* ordered In0.75Ga0.25P (P-43m, #215), (001) biaxial strain, ε_∥ = -3%, ε_⊥ = 0: HSE06@PBE calculated minimum direct energy gap 1.898 eV [experiment: In0.75Ga0.25P (P63mc): band gap 1.6 eV (nanostructure, 10 K, photoluminescence assigned to band-to-band emission)]
* TaYO4 (I-4m2, #119), +0.8% equibiaxial strain in (001): MACE-MPA-0+D3(BJ) (machine-learned potential) strain energy 1.430 meV per atom, average of the two in-plane principal stresses (tension taken as positive) 1.900 GPa
* zinc-blende Si0.5Ge0.5: GFN1-xTB (tight binding) shear modulus (VRH average) 39.00 GPa, Young's modulus E in the Hill approximation 99.98 GPa, c11 114.3 GPa, c12 57.39 GPa, c44 48.16 GPa
* C3Sn3N8 (P-6), at 10 GPa: DFT-r2SCAN calculated bandgap energy 0.47 eV
* Hf2PbBaO6 (P4/mmm, #123): DFT-PBEsol (remark: doubtful) effective mass of electrons 0.83 m₀
* LiPdGa2 (P4/mmm), P4/mmm order with 33% unlike pairs: DFT-PBEsol mean atomic volume 14.3 A^3/atom [experiment: LiPdGa2 (Fm-3m): volume 13.87 Å³/atom (diffraction)]
* BiGaO4 (P3121, #152), -1.5% equibiaxial strain in (0001): DFT-PBE calculated minimum direct energy gap 0.994 eV
* KF (Fm-3m), at 5 GPa: DFT-r2SCAN calculated bandgap energy 7.53 eV [experiment: KF (rocksalt, Fm-3m) at ambient pressure: band gap 10.7 eV]
* ordered In0.5Ga0.5N (P3m1, #156), 2 GPa: DFT-PBE lowest optical phonon frequency at Γ (imaginary shown as negative) 104.5 1/cm
* SnNbPb2O6 (P4/mmm, #123): DFT (LDA) ΔH_f -2.09 eV per atom
* LuRhCo (Imma), -3% biaxial strain in the (001) plane: PET-OMat-S (machine-learned potential) mean atomic volume 15.6 A^3/atom
* Al4Ni3Pt (P4/mmm, #123): vdW-DF-C09 (remark: doubtful: it includes the strain energy of another functional's geometry) ΔH_f -0.70 eV per atom
* SnMg2SiN4 (I-4, #82): TASK harmonic mean of the directional hole effective masses 1.217 m₀
* Ga2InAs2Sb (P3m1, #156), +2.4% uniaxial strain parallel to [1-100]: DFT-PBEsol strain energy 3.443 meV per atom, uniaxial stress σ (positive in tension) 1.711 GPa
* WSe2, two-dimensional crystal: SCAN (remark: without LO-TO splitting) ω_max(Γ) 312 1/cm
* Bi2SnS2Te2 (I-4m2, #119): rSCAN (remark: doubtful: it includes the strain energy of another functional's geometry) ΔH_f -0.16 eV per atom
* VMo3Ge4Si4 (Imm2), +2.4% biaxial strain in the (001) plane, other dimensions held: DFT-PBE mean distance to the closest neighbouring atom 2.643 angstrom, shortest Si–neighbor distance in the first coordination shell 2.606 angstrom, maximum first-shell Si–neighbour separation r_max 2.790 angstrom
* ordered Sn0.5Ge0.5Te2 (Cmmm, #65): DFT-PBEsol mean density of states in a window of roughly ±0.2 eV centred on E_F 0.912 states/eV per atom
* W2O3Se3 (Cmm2, #35), 1 GPa: PET-OMat-S+D3(BJ) (machine-learned potential) (remark: doubtful: it relaxed to a cell whose proportions differ from the given one's by over 8%) mean atomic volume 25.3 A^3/atom
* In2Cd3SnO8 (Cm): DFT (LDA) (remark: doubtful: the gap is so narrow that the bands may be crossed or inverted) calculated bandgap energy 0.05 eV
* Ba2F2ClI (P4mm, #99), [110] axis strained by +1%, remaining dimensions unchanged: DFT-PBEsol mean distance to the closest neighbouring atom 2.870 angstrom, shortest I–neighbor distance in the first coordination shell 3.536 angstrom, maximum first-shell I–neighbour separation r_max 4.531 angstrom
* β-GaS (P63/mmc), +2% biaxial strain in the (0001) plane: PBE+D3(BJ) average of the two in-plane principal stresses (tension taken as positive) 2.465 GPa
* marcasite-type RuAs2 (Pnnm, #58): r²SCAN+rVV10 shear modulus (VRH average) 121.3 GPa, Young's modulus E in the Hill approximation 293.4 GPa, Poisson's ratio from the Hill-averaged bulk and shear moduli 0.210, isotropic aggregate V_P 6.311 km s⁻¹, transverse wave speed c_T in a polycrystalline solid 3.825 km s⁻¹
* SrBi (Cmcm), at 3 GPa: DFT-PBEsol mean density of states in a window of roughly ±0.2 eV centred on E_F 0.663 states/eV per atom, avg. Fermi velocity v_F 4.488 10⁵ m/s